How well do first-principles methods describe Rb2ThSi3O9 (P63/m)?

Volume: calculated: r2SCAN 16.43 Å³/atom | experiment: 16.34 Å³/atom (293 K, diffraction)